Calculated properties

compound	symmetry	theory	result	measured
rhombohedral NdAlO3	-	PBE0	volume 11 Å³/atom	volume 10.69 Å³/atom (diffraction)
Ti3SiC2	P63/mmc	revPBE	energy of formation -0.8 eV/atom	-